Simulation summary

PBE gives the θ-aluminum oxide (001) surface [C2/m] (16.5 Å film) an ionisation energy of 6.54 eV.
rev-vdW-DF2 predicts that zinc(II) selenide has a V/N of 23.5 A^3/atom. As measured, it has a volume of 22.55 Å³/atom (diffraction).
r2SCAN predicts that Cd4 S3 Se1 [Amm2] has a V/N of 26.2 A^3/atom.
r2SCAN gives a neutral vacant silicon site (site 1 of 3) in silicon carbide [P3m1] (24-atom cell, C-rich) an energy of formation of 4.41 eV.